At the DFT (r2SCAN) level, Mo12Ge12Si12H (Pm) (no spin) shows a theoretical bandgap energy of 0.00 eV.
According to hybrid DFT (HSE06), Ce₂Sr₃O₆ (C2/m) has a theoretical bandgap energy of 2.64 eV.
According to DFT (r2SCAN), V₁₂AgTm₅K₁₂Rb₆O₄₈ (C2/m) (remark: 4f levels left out) has a theoretical bandgap energy of 0.77 eV.
According to DFT (r2SCAN), Ti₈In₃O₁₇ (C2/m) (remark: without spin-orbit coupling) has a theoretical bandgap energy of 0.00 eV.
According to hybrid DFT (HSE06), Ruddlesden–Popper Sn₂Ba₃O₇ has a theoretical bandgap energy of 3.54 eV.
At the hybrid DFT (HSE06) level, SiC (Ima2) shows a theoretical bandgap energy of 2.65 eV. In experiments on SiC (2H, P63mc), the band gap is 3.3 eV (298 K, indirect, approximate).
According to r2SCAN+U, Ca5V2O10 (P21/c) has a theoretical bandgap energy of 2.14 eV.
According to GW (G0W0 from r2SCAN), K15Sc7Ir8O30 (C2/m) (start: r²SCAN) has a theoretical bandgap energy of 3.86 eV.
According to hybrid DFT (HSE06), sinhalite (MgAlO₄B) has a theoretical bandgap energy of 6.46 eV.
At the DFT (r2SCAN) level, Sr3Cu3Mn2O4S3 (Pmm2) shows a theoretical bandgap energy of 0.00 eV.
According to G0W0 with spin-orbit coupling, HfZr2Cl6 (Cm) has a theoretical bandgap energy of 1.48 eV.
At the GW (G0W0 from r2SCAN) level, ZnSmAsO (P4/nmm) (remark: 4f levels left out) shows a theoretical bandgap energy of 1.95 eV. Measurements on it find a band gap of 1.9 eV (optical).
According to hybrid DFT (HSE06), TcReTe₄ (P-1) has a theoretical bandgap energy of 0.46 eV.
According to hybrid DFT (HSE06), ZnPb₂SeF₄ (Imm2) has a theoretical bandgap energy of 2.88 eV.
At the DFT (r2SCAN) level, Zr₂Sc₆KN₉ (Cmmm) shows a theoretical bandgap energy of 0.58 eV.
According to DFT (r2SCAN), double perovskite ZrMgLa₂O₆ has a theoretical bandgap energy of 4.79 eV.